CrTiCN (space group P4mm), (100) surface, 10.3 Å film | PBEsol | net magnetization 0.27 μB/atom
Ga6P3As2Sb (space group Pm), neutral Ga vacancy (site 3 of 6), 24-atom cell, from the pure elements | SevenNet-l3i5 (machine-learned potential) | formation enthalpy 2.16 eV
Al3 La2 Mg1 Pt2(010) slab (space group #8), 4.3 Å slab | PBEsol | vacuum work function 3.59 eV
cubic Hf3N4 (space group I-43d), Pd substituting for Hf, 1 in 12 | TM (remark: doubtful: it includes the strain energy of another functional's geometry) | energy of substitution 7.92 eV
Al2 As1 P1 (space group #166), neutral vacancy on the arsenic sublattice, relative to the pure elements, supercell of 32 atoms | HSE06 (remark: doubtful: it includes the strain energy of another functional's geometry) | formation enthalpy 0.86 eV
wolframite-type ScTaO4, substitutional gallium impurity at the tantalum site, sublattice concentration 1/4 | PBEsol | energy of substitution 8.56 eV
TaW2Mo (space group Fm-3m) | PBEsol | bulk modulus B 284 GPa
MnPd3 (space group P63/mmc) | PBEsol | density of states within about 0.4 eV of the Fermi energy 1.054 states/eV per atom | spin polarization near the Fermi level 13.68 % | largest local magnetic moment (spin contribution) 3.941 μ_B; vs experiment: MnPd3 (I4/mmm): ordered moment 4 μB (powder, for Mn, neutron diffraction)
As2 Cu2 Y1(11-20) slab (space group #164), 4.0 Å slab | PBEsol | vacuum work function 4.39 eV
TiZnGa (space group P63/mmc), (11-20) surface, 8.4 Å film | PBEsol | density of states within about 0.2 eV of the Fermi energy 0.710 states/eV per atom
Ca1 Pd2 Sn1 (space group #59) | r2SCAN | lattice constant a 4.602 Å | lattice constant b 6.920 Å | unit-cell edge length c 5.359 Å | ρ 7.232 g/cc | mean nearest-neighbour distance 2.769 Å | shortest interatomic distance d_min 2.710 Å
LaZn2GaGe (space group P4/nmm), neutral Ga vacancy, 40-atom cell | r2SCAN | density of states within about 0.4 eV of the Fermi energy 0.245 states/eV per atom
Hf1 O1 P3 Zr3 (space group #71) | PBEsol | mean atomic volume 16.3 Å^3/atom
F6 Na1 Rb2 Rh1(110) slab (space group #225), 9.0 Å slab | HISS | calculated smallest valence-to-conduction band gap at the same k-point 5.271 eV
Al3 Ir1 Ta2(10-10) slab (space group #194), 13.3 Å slab | HSEsol+SOC | calculated electronic band gap 0.00 eV
As2 Ba1 In2 (space group #10), substitutional carbon impurity at the arsenic site (site 2 of 4), sublattice concentration 1/16 | r2SCAN | calculated largest E_g near the Fermi energy 0.303 eV | calculated occupied-unoccupied gap 0.000 eV
La8AsTe4S3 (space group R-3m), neutral As-on-S antisite, 32-atom cell | PBEsol | density of states within about 0.4 eV of the Fermi energy 0.474 states/eV per atom
Al6 As6 Ga1 Sb1 (space group #8), neutral aluminum-on-arsenic antisite defect (site 2 of 6), relative to the pure elements, supercell of 42 atoms | PET-OMat-S+D3(BJ) (machine-learned potential) | formation enthalpy 3.48 eV
N5 Nb2 Ti2 Zr1 (space group #107), substitutional oxygen impurity at the nitrogen site (next to 5 Ti and 1 Zr), sublattice concentration 1/25 | r2SCAN (remark: doubtful) | energy of substitution -1.52 eV
Hf1 S6 Zr2 (space group #164), neutral vacancy on the sulfur sublattice (next to 3 S and 4 Zr), relative to the pure elements, supercell of 36 atoms | PBEsol | formation enthalpy -0.08 eV
Ni2 Pu2 Sn1(100) slab (space group #127), 10.5 Å slab | PBEsol (remark: not the ground state) | E_surf 1.50 J/m2
Ga3 La1 Ni1 (space group #107), substitutional barium impurity at the lanthanum site, sublattice concentration 1/5 | r2SCAN+SOC | density of states within about 0.4 eV of the Fermi energy 0.489 states/eV per atom
HfZr4TiN6 (space group P4mm), Se substituting for N (site 6 of 6), 1 in 24 | N12 | density of states within about 0.4 eV of the Fermi energy 0.382 states/eV per atom
Co6HfZr2Si6 (space group I4/mmm) | vdW-DF-cx | density of states within about 0.4 eV of the Fermi energy 0.581 states/eV per atom